First-principles data

* HfTiC2 [P4/mmm]: LDA N(E) within ~0.2 eV of EF 0.151 states/eV per atom, mean magnitude of the group velocity on the Fermi surface 5.302 10⁵ m/s
* trigonal Pb₃C₂Ge [P3m1]: LDA calculated band gap 0.00 eV
* tetragonal ZnO [P4₂/mnm]: PBE+D3(BJ) relative energy vs. the sphalerite-type polymorph 27.35 meV/atom
* ZrSn4S10 [P-3m1]: GLLB-SC average electron effective mass 0.61 m₀
* β-BiI [C2/m], +1.2% biaxial strain in the (100) plane: r2SCAN+D3(BJ) V/N 41.4 A^3/atom; vs experiment: unstrained BiI (C2/m): volume = 39.78 Å³/atom (diffraction)
* Au2CoSn [Fm-3m]: rSCAN V/N 17.6 A^3/atom
* zinc-blende GaN [F-43m]: PBEsol+D3(BJ) (remark: doubtful: it includes the strain energy of another functional's geometry) total energy with respect to the P63mc structure -243.0 meV/atom
* hexagonal NiAl₉ [P-6m2]: MACE-MPA-0 (machine-learned potential) heat of formation -0.08 eV/atom
* hexagonal Co₅Cu [P-6m2], +1.5% biaxial strain in the (0001) plane: MEAM (force field) V/N 11.4 A^3/atom
* CaTl2Si2 [P4mm], +1% biaxial strain in the (110) plane, other dimensions held: r2SCAN+D3(BJ) (remark: doubtful) N(E) within ~0.2 eV of EF 0.222 states/eV per atom
* B20-type MnGe: PBEsol N(E) within ~0.2 eV of EF 0.658 states/eV per atom, spin polarization near EF 3.85 %, largest local magnetic moment (spin contribution) 1.992 μB; vs experiment: ordered moment = 1.81 μB (for Mn, in a model of a helix of constant moment, at 1.8 K, by neutron diffraction, on a powder)
* rhombohedral Ba₂LaRuO₆ [R-3]: PBE largest local magnetic moment (spin contribution) 1.548 μB; vs experiment: Ba2LaRuO6 (P-1): ordered moment = 1.96 μB (powder, for Ru, neutron diffraction)
* monoclinic Cu₃Zn₂Al₅ [Cm], +2.4% uniaxial strain along [001]: PBEsol (remark: doubtful) longest Zn bond length in the first coordination shell 2.835 angstrom
* Li4AgCl5 [R-3m]: LDA V/N 16.4 A^3/atom
* orthorhombic NiCuZn₂ [Pmmm], +2.4% biaxial strain in the (010) plane, other dimensions held: PBEsol N(E) within ~0.2 eV of EF 0.428 states/eV per atom, mean magnitude of the group velocity on the Fermi surface 6.493 10⁵ m/s
* NbMn7O12 [Cm]: r2SCAN magnetic moment 1.50 μB per atom
* orthorhombic NbMo₂TaS₈ [Imm2]: PBE+D3(BJ) crystallographic density Dx 5.555 g/cm3, mean nearest-neighbour (NN) spacing 2.430 angstrom, cell parameter a 3.225 angstrom, b 23.96 angstrom, c 5.588 angstrom, average distance from the Ta site to its 6 nearest neighbors 2.447 angstrom
* K2NaAlF6 [Fm-3m]: PBEsol (remark: doubtful) directionally averaged hole effective mass (harmonic mean) 4.175 m₀
* orthorhombic TaMoPt₂ [Pmm2]: r2SCAN V/N 15.6 A^3/atom
* rhombohedral TaNb₆P₇ [R-3m]: PET-MAD-S 1.6 (machine-learned potential) G_Hill 57.03 GPa, Hill-averaged Young's modulus 151.2 GPa, C11 225.6 GPa, C12 99.95 GPa, C13 112.6 GPa, C33 197.7 GPa
* In2GaAlO6 [P-6m2]: PBEsol K0 192 GPa
* monoclinic Ge₂SiN₄ [P2₁/m], +1% biaxial strain in the (001) plane: LDA average electron effective mass 0.35 m₀
* RbF [Fm-3m]: GW (G0W0 from PBE) calculated band gap 9.26 eV; vs experiment: band gap = 10.3 eV (rock salt, mostly low-temperature values)
* orthorhombic Ag₅CuGe₂ [Pmm2], on the lattice of Ag5CuSn2: PBEsol N(E) within ~0.2 eV of EF 0.281 states/eV per atom
* L12 Pt3Ag [Pm-3m]: PBEsol (remark: doubtful) mean magnitude of the group velocity on the Fermi surface 4.036 10⁵ m/s
* CoSi [Fm-3m]: PBE heat of formation 0.13 eV/atom; vs experiment: CoSi (FeSi type, P213): formation enthalpy = -24 kcal/mol, or -0.52 eV/atom
* PtCu [P-6m2]: PBEsol mean magnitude of the group velocity on the Fermi surface 7.119 10⁵ m/s
* tetragonal LuNbO₄ [P-4m2], at 4 GPa: MACE-MPA-0 (machine-learned potential) V/N 11.0 A^3/atom
* ZrSSe, two-dimensional (2D) nanosheet: r2SCAN heat of formation -1.68 eV/atom
* trigonal In₂AlSb₂As [P3m1]: SevenNet-0 (machine-learned potential) K0 42 GPa
* NiVSbO6 [Cc]: HSE06 (remark: not the ground state) magnetic moment 0.22 μB per atom
* tetragonal CaPd₂As₂ [I4/mmm], +1% biaxial strain in the (001) plane: PBEsol V/N 18.7 A^3/atom